{"formula": "Al6P2As3Sb", "sg": "Pm", "xc": "B3PW91", "calculated maximum gap around the Fermi energy [eV]": 1.860, "calculated HOMO-LUMO gap [eV]": 1.860}
{"formula": "LaLu2AlO6", "sg": "Pmn21", "xc": "DFT-HSE06", "calculated band-gap energy [eV]": 5.22}
{"formula": "LaScNiS3", "sg": "P21/m", "xc": "PET-OMat-S (machine-learned potential)", "remark": "without LO-TO splitting", "maximum zone-center phonon frequency (no LO-TO splitting) [cm-1]": 328}
{"formula": "Ti4GaC2As", "sg": "P-6m2", "xc": "DFT-HSE06", "remark": "doubtful: it includes the strain energy of another functional's geometry", "formation energy per atom [eV/atom]": -0.96}
{"formula": "SnGeC5Si", "sg": "I-4", "xc": "DFT-PBEsol", "volume per atom [Å^3/atom]": 10.6}
{"formula": "In2Ga3P2Sb3(0 1 0)", "sg": "Cm", "case": "6.4 Å thick layer", "xc": "PET-OMat-S+D3(BJ) (machine-learned potential)", "E_surf [J m⁻²]": 0.67}
{"formula": "NbPtCu2Ni2", "sg": "Imm2", "xc": "DFT (LDA)", "remark": "doubtful: it includes the strain energy of another functional's geometry", "formation energy per atom [eV/atom]": -0.27}
{"formula": "Nb3Zr3GeSi2", "sg": "P-62m", "xc": "DFT-PBEsol", "N(E) within ~0.4 eV of EF [states/eV per atom]": 0.632, "highest Gamma-point phonon wavenumber of the calculated cell [cm-1]": 384.9}
{"formula": "Nb3Mo4", "sg": "R3m", "case": "V_Mo^0 (next to 7 Mo and 7 Nb), Mo-rich environment, 28 atoms per supercell", "xc": "r2SCAN+SOC", "remark": "doubtful", "ΔEf [eV]": 4.62}
{"formula": "Nb2Co2GaBi", "sg": "I-42d", "case": "Nb_Ga^0, 24-site supercell, all Δμ = 0 relative to the elemental phases", "xc": "DFT-PBEsol", "remark": "doubtful", "ΔEf [eV]": 3.13}
{"formula": "chalcopyrite magnesium germanium phosphide", "case": "Ag_Ge, doped with 25% silver", "xc": "DFT-HSE06", "calculated maximum gap around the Fermi energy [eV]": 0.942, "calculated HOMO-LUMO gap [eV]": 0.000, "measured": "undoped MgGeP2 (sphalerite, F-43m): band gap = 2.0 eV"}
{"formula": "Sc3Se", "case": "slab cut parallel to the (001) plane, ≈8 Å thick, Sc → Al substitution at the outermost Sc sites", "xc": "DFT-PBEsol", "average nearest-neighbor distance ⟨dNN⟩ [Å]": 2.749, "separation of the outermost nuclei along the surface normal [Å]": 7.131, "nearest-neighbor distance between a substituted site and the rest of the film [Å]": 2.794}
{"formula": "Sc3In2Al", "sg": "P4/mmm", "case": "Ge substituting for In, 1 in 8", "xc": "rev-vdW-DF2", "remark": "doubtful: it includes the strain energy of another functional's geometry", "ΔE_sub [eV]": -0.18}
{"formula": "Ta2Au", "sg": "Fmmm", "case": "(100) surface, 9.1 Å film", "xc": "rev-vdW-DF2", "calculated band-gap energy [eV]": 0.00}
{"formula": "ordered GaSe0.5S0.5", "sg": "P2/m", "case": "2D sheet, layer count 1", "xc": "rVV10", "electron affinity [eV]": 4.37}
{"formula": "CuAl2-type iron digermanide", "case": "Ni_Fe, substituted fraction x = 1/8", "xc": "DFT (LDA)", "remark": "doubtful: it includes the strain energy of another functional's geometry", "ΔE_sub [eV]": -0.12}
{"formula": "Ag4CuIn", "sg": "Amm2", "case": "(010) surface, 4.4 Å film", "xc": "DFT-HSE06", "vacuum work function [eV]": 4.19}
{"formula": "fcc thulium(0 0 1)", "case": "7.5 Å thick layer", "xc": "DFT-PBEsol", "average nearest-neighbor distance ⟨dNN⟩ [Å]": 3.545, "z_max − z_min of the slab's atomic positions [Å]": 5.025, "separation of the closest pair of atoms [Å]": 3.545}
{"formula": "TaPd6Cu5(0 1 0)", "sg": "Cmmm", "case": "17.6 Å thick layer", "xc": "DFT-r2SCAN", "vacuum work function [eV]": 4.56}
{"formula": "ordered In0.25Ga0.75Se", "sg": "Pm-3m", "xc": "GAM", "formation energy per atom [eV/atom]": -0.20}
{"formula": "Ti4RuNi3", "sg": "P4/mmm", "case": "Co_Ru, substituted fraction x = 1/4", "xc": "DFT-PBEsol", "N(E) within ~0.4 eV of EF [states/eV per atom]": 1.213}
{"formula": "Hf4NbC2N3", "sg": "I4mm", "case": "(110) surface, 9.0 Å film", "xc": "PET-OMAD-S (machine-learned potential)", "E_surf [J m⁻²]": 1.53}
{"formula": "SrPtAl2Si", "sg": "I4mm", "case": "Sr_i^0, 25-site supercell, all Δμ = 0 relative to the elemental phases", "xc": "DFT-PBEsol", "ΔEf [eV]": 4.77}
{"formula": "LaInAl", "sg": "P31m", "case": "Ag substituting for In, 1 in 9", "xc": "DFT-PBEsol", "N(E) within ~0.4 eV of EF [states/eV per atom]": 0.642}
{"formula": "delafossite ScCuO2", "sg": "R-3m", "case": "Al substituting for Cu, 1 in 7", "xc": "DFT-HSE06", "calculated maximum gap around the Fermi energy [eV]": 1.740, "calculated HOMO-LUMO gap [eV]": 1.740, "measured": "undoped ScCuO2 (3-layer polytype, R-3m): optical gap = 3.88 eV (powder, UV-vis absorption spectra)"}
{"formula": "SrIr2Si2", "sg": "I4/mmm", "case": "V_Ir^0, 25-site supercell, all Δμ = 0 relative to the elemental phases", "xc": "PET-OMat-S (machine-learned potential)", "ΔEf [eV]": 2.39}
{"formula": "H4MnO2Br2", "sg": "C2/m", "case": "V_Br^0, 36-site supercell, all Δμ = 0 relative to the elemental phases", "xc": "DFT-PBEsol", "remark": "not the ground state", "ΔEf [eV]": 3.22}
{"formula": "BaTa2O6 (barium metatantalate)", "sg": "P4/mmm", "xc": "DFT-PBEsol", "calculated maximum gap around the Fermi energy [eV]": 2.203, "calculated HOMO-LUMO gap [eV]": 2.203, "measured": "BaTa2O6 (orthorhombic): band gap = 4.1 eV"}
{"formula": "trirutile nickel tantalate(1 0 0)", "case": "4.7 Å thick layer", "xc": "r2SCAN+rVV10", "E_surf [J m⁻²]": 1.52}
{"formula": "TiMoSi", "sg": "Pnma", "case": "Pt substituting for Mo, 1 in 8", "xc": "DFT (LDA)", "remark": "doubtful: it includes the strain energy of another functional's geometry", "ΔE_sub [eV]": -0.23}
{"formula": "Mg3RuPd2Sn3", "sg": "P-62m", "xc": "DFT-r2SCAN", "a-axis lattice constant [Å]": 7.594, "lattice parameter c [Å]": 3.337}
{"formula": "YTe2", "sg": "P4/nmm", "xc": "SOGGA", "remark": "doubtful", "N(E) within ~0.4 eV of EF [states/eV per atom]": 0.167}